{"formula": "RbTlF2", "sg": "Pmmn", "case": "2 + 2 superlattice", "xc": "r2SCAN+rVV10", "volume [Å³/atom]": 22.2}
{"formula": "Ta2WMn", "sg": "#123", "xc": "DFT (PBEsol)", "volume [Å³/atom]": 15.3}
{"formula": "MgCdScN", "sg": "#10", "case": "1 + 1 superlattice", "xc": "DFT (r2SCAN)", "volume [Å³/atom]": 18.1}
{"formula": "Po3P2", "sg": "#166", "xc": "rev-vdW-DF2", "volume [Å³/atom]": 27.8}
{"formula": "NbSeS", "sg": "#156", "case": "3 + 3 superlattice", "xc": "r2SCAN+D3(BJ)", "volume [Å³/atom]": 20.5}
{"formula": "beta-W-type Nb3In", "lab value": "volume = 18.64 Å³/atom (diffraction)", "xc": "SG4", "volume [Å³/atom]": 18.2}
{"formula": "body-centered tetragonal indium", "lab value": "volume = 25.49 Å³/atom (diffraction)", "xc": "DFT (PBEsol)", "remark": "doubtful", "volume [Å³/atom]": 25.8}
{"formula": "L12 NbCo3", "sg": "#221", "xc": "DFT (PBEsol)", "volume [Å³/atom]": 11.5}
{"formula": "scheelite-type calcium selenate", "xc": "PET-OMat-S+D3(BJ) (machine-learned potential)", "volume [Å³/atom]": 12.6}
{"formula": "BaAuAs", "sg": "P63/mmc", "xc": "DFT (PBEsol)", "volume [Å³/atom]": 26.8}
{"formula": "Ag2ScAlO4", "sg": "#13", "case": "2 + 2 superlattice", "xc": "MACE-MPA-0 (machine-learned potential)", "volume [Å³/atom]": 12.8}
{"formula": "MnCoFe2", "sg": "P4/mmm", "case": "1 + 1 superlattice", "xc": "OFR2", "volume [Å³/atom]": 11.0}
{"formula": "MgCdTe2", "sg": "#12", "xc": "MACE-MPA-0 (machine-learned potential)", "volume [Å³/atom]": 28.0}
{"formula": "CrB-type yttrium monosilicide", "xc": "PET-OMAD-S (machine-learned potential)", "volume [Å³/atom]": 21.0}
{"formula": "Zr6Al2BC", "sg": "Fm-3m", "case": "1 + 1 superlattice", "xc": "DFT (PBEsol)", "volume [Å³/atom]": 18.5}
{"formula": "Sc4Mn4Si3Ge", "sg": "#6", "xc": "DFT (r2SCAN)", "volume [Å³/atom]": 17.0}
{"formula": "SrCuSi2", "sg": "Cmcm", "xc": "hybrid DFT (HSE06)", "volume [Å³/atom]": 19.3}
{"formula": "ErIrSi3", "sg": "#107", "xc": "MACE-MPA-0 (machine-learned potential)", "volume [Å³/atom]": 17.2}
{"formula": "SrCaIr2O6", "sg": "#12", "case": "2 + 2 superlattice", "xc": "HSEsol", "volume [Å³/atom]": 11.4}
{"formula": "MnFeW2P4", "sg": "#187", "case": "2 + 2 superlattice", "xc": "PET-OMat-S (machine-learned potential)", "volume [Å³/atom]": 13.5}
{"formula": "SnSeS", "sg": "I212121", "case": "1 + 1 superlattice", "xc": "DFT (PBEsol)", "remark": "doubtful: two programs disagree under PBEsol", "volume [Å³/atom]": 28.7}
{"formula": "NbIn", "sg": "#166", "xc": "DFT (r2SCAN)", "volume [Å³/atom]": 20.9}
{"formula": "Sr2MgH6", "sg": "#164", "xc": "DFT (r2SCAN)", "volume [Å³/atom]": 12.1}
{"formula": "Ti2Ta2NbWCo2", "sg": "#115", "case": "2 + 2 superlattice", "xc": "PET-OMat-S (machine-learned potential)", "volume [Å³/atom]": 15.4}